tetragonal AuSi3Sr in #107 / r2SCANh / volume: 19 Å³ per atom
fluorite-type AuIn2 / DFT-HSE06 / volume: 24 Å³ per atom [experimental value: volume 22.91 Å³/atom (diffraction)]
monoclinic Bi4Pb7Se13 in #12 / r2SCAN+D3 / volume: 29 Å³ per atom [experimental value: volume 28.43 Å³/atom (100 K, diffraction)]
3R-ZrCl2 in R3m / vdW-DF-cx / volume: 21 Å³ per atom [experimental value: volume 21.33 Å³/atom (diffraction)]